Simulation summary

We ran BEEF-vdW on Li2MgSnTe4 (space group I-4) and found that its volume is 33.9 Å³ per atom.
We ran r²SCAN on Al₂SSe₂ (space group Cc, No. 9) and found that its volume is 24.3 Å³ per atom.
When C₂N₂Te (space group Cmce, No. 64) is calculated with HSE06+D3, the volume is 22.9 Å³ per atom.
When Ti8Ru3Pd (space group P4/mmm) is calculated with HSE, the volume is 15.2 Å³ per atom.
When Pb4S3Te (space group Cmmm) is calculated with GGA-PBEsol, the volume is 27.6 Å³ per atom.
When ScIn2Ga2N5 (space group Imm2) is calculated with r²SCAN, the volume is 13.6 Å³ per atom.
When Rh6CuNiAl4 (space group I4/mmm) is calculated with PET-OMat-S (machine-learned potential), the volume is 13.3 Å³ per atom.
When GaInNSb (space group P3m1, No. 156) is calculated with SevenNet-l3i5 (machine-learned potential), the volume is 22.7 Å³ per atom.
When Be₄HgSeTe₄ (space group Cm, No. 8) (at 4.5 GPa) is calculated with PET-MAD-S 1.6 (machine-learned potential), the volume is 21.9 Å³ per atom.
We ran SevenNet-0 (machine-learned potential) on AgCuHgSnTe₄ (space group I-4, No. 82) (+0.75% biaxial strain in the (001) plane) and found that its volume is 33.2 Å³ per atom.
We ran PET-OMAD-S (machine-learned potential) on Ag5Au2 (space group C2/m) (+2% biaxial strain in the (100) plane) and found that its volume is 17.0 Å³ per atom.
When Nb10Pb7 (space group P-31m) (-1.6% biaxial strain in the (0001) plane) is calculated with r2SCAN+SOC, the volume is 20.9 Å³ per atom.
We ran r2SCAN+D3(BJ) on As2Te5 (space group C2/m) (+1% biaxial strain in the (100) plane) and found that its volume is 31.8 Å³ per atom.
Experiment gives C6H8N10O10 (P-1) at ambient pressure a volume of 10.11 Å³/atom (173 K, diffraction). We ran r2SCAN+D3(BJ) on C₆H₈N₁₀O₁₀ (space group P-1, No. 2) (at 3 GPa) and found that its volume is 8.8 Å³ per atom.
We ran GGA-PBEsol on GdPd₂Si₂ (space group I4/mmm, No. 139) (-1.5% uniaxial strain along [001]) and found that its volume is 16.8 Å³ per atom.
When Cu₂HgS₃SeSi (space group Cm, No. 8) is calculated with LDA, the volume is 19.1 Å³ per atom.
When FeLa₂Rh₄Sb₃ (space group P-4m2, No. 115) is calculated with PET-OMat-S (machine-learned potential), the volume is 21.0 Å³ per atom.
When Au₄InSb₃ (space group Cmmm, No. 65) (+0.75% biaxial strain in the (010) plane) is calculated with BEEF-vdW, the volume is 25.0 Å³ per atom.
Experimentally, PSr (P-62m) has a volume of 28.14 Å³/atom (diffraction). When PSr (space group Fm-3m, No. 225) is calculated with r²SCAN, the volume is 29.9 Å³ per atom.
When BaSiP2O8 (space group C2/m) (-1.6% biaxial strain in the (001) plane) is calculated with GGA-PBEsol, the volume is 12.1 Å³ per atom.
Experiment gives CrF6Nb (I4/mmm) a volume of 16.22 Å³/atom (293 K, diffraction). When CrF₆Nb (space group P4/mmm, No. 123) (no spin) is calculated with GGA-PBEsol, the volume is 15.1 Å³ per atom.
When AtK (space group F-43m, No. 216) is calculated with PET-MAD-S 1.6 (machine-learned potential), the volume is 70.2 Å³ per atom.
Experimentally, unstrained C4H5NO4S (P-1) has a volume of 10.29 Å³/atom (150 K, diffraction). When C₄H₅NO₄S (space group P-1, No. 2) (+4.5% biaxial strain in the (001) plane) is calculated with rVV10, the volume is 10.4 Å³ per atom.
We ran SevenNet-l3i5 (machine-learned potential) on Sr2YO3 (space group P-3m1) (P3m1 order with 33% unlike pairs) and found that its volume is 16.4 Å³ per atom.